| Crystal | Symmetry | System | Functional | Remark | Result | measured |
|---|---|---|---|---|---|---|
| IrBaNaH6 | F-43m | - | DFT-HSE06 | - | theoretical width of the largest electronic gap close to EF 4.500 eV; theoretical electronic gap between occupied and empty levels 4.500 eV | - |
| ordered MnClBr0.5I0.5 | Cm | neutral V_Cl (site 2 of 2), supercell size: 24 atoms | DFT-r2SCAN | doubtful: the cell, or its vacuum, may be too small for this result | theoretical width of the largest electronic gap close to EF 1.118 eV; theoretical electronic gap between occupied and empty levels 0.485 eV | - |
| monoclinic wolframite NbScO4 | - | Ca_Sc, substituted fraction x = 1/4 | DFT (LDA) | - | theoretical width of the largest electronic gap close to EF 3.483 eV; theoretical electronic gap between occupied and empty levels 0.000 eV | undoped NbScO4 (monoclinic wolframite-type, P2/c): band gap 4.8 eV (powder, UV-vis diffuse reflectance) |
| RbK2TeH | P4/mmm | Cs substituting for Rb, 25% Cs | DFT-r2SCAN | - | theoretical width of the largest electronic gap close to EF 3.018 eV; theoretical electronic gap between occupied and empty levels 3.018 eV | - |
| Nb3Ba2CsO10 | P4/mmm | neutral V_Ba, supercell size: 32 atoms | DFT-HSE06 | - | theoretical width of the largest electronic gap close to EF 0.827 eV; theoretical electronic gap between occupied and empty levels 0.000 eV; total magnetic moment per cell 2 μB; maximum atom-resolved spin moment 0.580 μB | Nb3Ba2CsO10 (P4/mmm): optical gap 3.25 eV (with about 10% of Ba₃Nb₅O₁₅ in the sample, at an unstated temperature, by diffuse reflectance, on a powder) |
| Zn4S3Se | No. 26 | boron-for-zinc substitution (site 2 of 4), 1 in 16 | DFT-HSE06 | - | theoretical width of the largest electronic gap close to EF 2.042 eV; theoretical electronic gap between occupied and empty levels 0.000 eV | - |
| SnCa2Te3 | Immm | - | DFT (LDA) | - | theoretical width of the largest electronic gap close to EF 1.163 eV; theoretical electronic gap between occupied and empty levels 1.163 eV | - |
| β′-MoO3 | P2_1/c | - | B1WC | - | theoretical width of the largest electronic gap close to EF 2.821 eV; theoretical electronic gap between occupied and empty levels 2.821 eV | MoO3 (orthorhombic alpha-MoO3, Pnma): band gap 3.2 eV |
| GeC | P6_3/mmc | neutral He_i, supercell size: 36 atoms | DFT (LDA) | - | theoretical width of the largest electronic gap close to EF 0.379 eV; theoretical electronic gap between occupied and empty levels 0.379 eV | - |
| Ba2Se3 | Cmc2_1 | neutral V_Ba, supercell size: 30 atoms | DFT-HSE06 | - | theoretical width of the largest electronic gap close to EF 1.970 eV; theoretical electronic gap between occupied and empty levels 1.970 eV | - |
| MgCu2O4 | I41/amd | - | HISS | - | theoretical width of the largest electronic gap close to EF 3.226 eV; theoretical electronic gap between occupied and empty levels 3.226 eV | - |
| wolframite-type MoNiO4 | - | C_O (next to 2 Mo and 1 Ni), substituted fraction x = 1/32 | DFT-HSE06 | not the ground state | theoretical width of the largest electronic gap close to EF 1.792 eV; theoretical electronic gap between occupied and empty levels 1.792 eV; total magnetic moment per cell 16 μB; maximum atom-resolved spin moment 1.746 μB | undoped MoNiO4 (P2/c): band gap 1.7 eV (polycrystal, 295 K, optical reflectance edge) |
| La2BaTe4 | Cmcm | neutral V_Te (next to 2 Ba and 2 La), supercell size: 28 atoms | DFT-HSE06 | - | theoretical width of the largest electronic gap close to EF 1.319 eV; theoretical electronic gap between occupied and empty levels 0.000 eV | - |
| scheelite-type MoSrO4 | I4_1/a | Ba_Sr, substituted fraction x = 1/8 | DFT-HSE06 | - | theoretical width of the largest electronic gap close to EF 5.277 eV; theoretical electronic gap between occupied and empty levels 5.277 eV | - |
| Al4InCuO8 | F-43m | neutral V_Cu, supercell size: 56 atoms | DFT (LDA) | - | theoretical width of the largest electronic gap close to EF 0.689 eV; theoretical electronic gap between occupied and empty levels 0.000 eV | - |
| ordered W0.25Mo0.75SeTe | - | neutral V_Te (site 2 of 4) in a sheet, supercell size: 72 atoms | HSEsol | - | theoretical width of the largest electronic gap close to EF 1.485 eV; theoretical electronic gap between occupied and empty levels 1.485 eV | - |